DFT results

Measurements on SiO2 (P41212) find a density of 2.3 g/cm³ (cristobalite, listed as specific gravity) and a = 4.97, c = 6.92 Å (α cristobalite).
Q: What does DFT (PBE) give for low cristobalite (SiO2)?
A: The theoretical density is 2.174 g/cc, the avg. NN distance r_NN is 1.625 Å, the unit-cell parameter a is 5.084 Å, the c lattice constant is 7.101 Å and the minimum pair distance r_min around Si sites is 1.625 Å.

Experiment gives Ga0.25Al0.75N (alloy, wurtzite, P63mc) a band gap of 5.25 eV (film, 300 K, deep-UV photoluminescence).
Task: estimate the DFT (PBE) result for ordered Ga0.25Al0.75N (P3m1, #156).
Answer: calculated bandgap 3.18 eV

Task: estimate the HSE06+D3(BJ) result for ordered Ga0.2Al0.8P0.8As0.2 (R3m, #160) (at 2 GPa).
Answer: calculated min. direct gap 2.830 eV

Q: What does DFT-LDA give for ordered YSc0.5In0.5N2 (R3m, #160) (-4.5% biaxial strain in the (0001) plane, other dimensions held)?
A: The calculated min. direct gap is 1.079 eV.

Task: estimate the DFT (PBEsol) result for MnFeNi2 (Pmmm, #47) (-1.5% biaxial strain in the (010) plane).
Answer: density of states N(E) averaged over approximately E_F ± 0.4 eV 0.986 states/eV per atom, maximum site-projected spin moment 2.754 Bohr magnetons, strain energy 4.140 meV/atom and mean in-plane stress (negative in compression) -3.996 GPa

Experiment gives Sb2O5 (C2/c) a volume of 11.37 Å³/atom (diffraction).
Task: estimate the PBE+D3(BJ) result for Sb2O5 (Cmcm, #63).
Answer: V/N 14.0 Å³ per atom

Task: estimate the PET-OMat-S (machine-learned potential) result for NiInSi (I4mm).
Answer: E_form 0.04 eV per atom

Q: What does DFT (PBEsol) give for an atomically thin sheet of CrNbSe4 (-1.2% biaxial strain in its plane)?
A: The avg. NN distance r_NN is 2.483 Å, the thickness d from the bottommost to the topmost atom is 3.297 Å, the shortest Cr–neighbor distance in the first coordination shell is 2.469 Å and the longest Cr bond length in the first coordination shell is 2.472 Å.

Task: estimate the DFT-LDA result for ordered Cd0.5Hg0.5Cl2 (C2/m, #12) (remark: without LO-TO splitting).
Answer: highest phonon wavenumber at q = 0 (without LO–TO splitting) 238 cm-1

Q: What does GFN1-xTB (tight binding) give for InGa5N6 (Cm) (+1.5% biaxial strain in the (001) plane)?
A: The V/N is 13.8 Å³ per atom.

Task: estimate the SevenNet-0 (machine-learned potential) result for ordered Sn0.5Ge0.5O2 (Cmmm, #65).
Answer: E_form -1.64 eV per atom

Q: What does r2SCAN meta-GGA give for W2MoC3 (P-6m2) (+2% uniaxial strain along [11-20])?
A: The density of states N(E) averaged over approximately E_F ± 0.2 eV is 0.167 states/eV per atom, the strain energy is 7.647 meV/atom and the longitudinal stress in uniaxial tension (+) or compression (−) is 11.58 GPa.

Q: What does r2SCAN meta-GGA give for Ca2FeMoO6 (P21/c)?
A: The calculated E_g sampled on the k-grid (possibly larger than the full-zone gap, set to 0 when less than 0.1 eV) is 0.13 eV.

Q: What does SCAN give for NbW2Mo2 (Fmmm, #69)?
A: The density of states N(E) averaged over approximately E_F ± 0.2 eV is 0.452 states/eV per atom.

In experiments on unstrained SiS2 (bulk chain structure of edge-sharing tetrahedra, Ibam), the highest zone-centre phonon is 630 cm⁻¹ (Raman).
Task: estimate the SevenNet-l3i5 (machine-learned potential) result for tetragonal SiS2 (-4.5% uniaxial strain along [100], other dimensions held) (remark: without LO-TO splitting).
Answer: highest phonon wavenumber at q = 0 (without LO–TO splitting) 518 cm-1

Task: estimate the PET-MAD-S 1.6 (machine-learned potential) result for ordered GaAs0.25Sb0.75 (P3m1, #156).
Answer: E_form -0.25 eV per atom

As measured, AuAl2 (Fm-3m) has a Debye temperature of 297 K (CaF2 type, calorimetric, from 1.4-4.2 K heat capacity, low-temperature calorimetry).
Task: estimate the PET-OMAD-S (machine-learned potential) result for purple plague (AuAl2) (Fm-3m, #225).
Answer: polycrystalline longitudinal elastic wave velocity v_l 4.414 km/s, v_t (polycrystal) 2.171 km/s and elastic-constant Debye temperature T_D 276.7 K

Task: estimate the DFT-LDA result for NbTe4 (P4/mcc, #124).
Answer: E_form -0.30 eV per atom

Task: estimate the SevenNet-0 (machine-learned potential) result for GaScO3 (R32, #155).
Answer: frequency of the lowest Γ-point optical mode (negative values denote imaginary frequencies) 159.1 cm-1

Task: estimate the r2SCAN meta-GGA result for K2Sb4S7 (C2/c, #15).
Answer: CBM effective mass 0.68 m₀

Experimentally, S (Fddd) has a band gap of 2.65 eV (298 K).
Task: estimate the GW (G0W0@PBE) result for S (R-3, #148).
Answer: calculated bandgap 3.32 eV

Task: estimate the PET-MAD-S 1.6 (machine-learned potential) result for ordered YSc2.5Ga0.5N4 (P4/mmm, #123).
Answer: frequency of the lowest Γ-point optical mode (negative values denote imaginary frequencies) -157.3 cm-1

Q: What does PET-OMat-S (machine-learned potential) give for ScTaMnCo (P4mm)?
A: The frequency of the lowest Γ-point optical mode (negative values denote imaginary frequencies) is 105.3 cm-1.

Task: estimate the DFT (PBE) result for alpha-Cr2O3 (+0.5% biaxial strain in the (11-20) plane).
Answer: net magnetic moment μ 0.00 Bohr magnetons per atom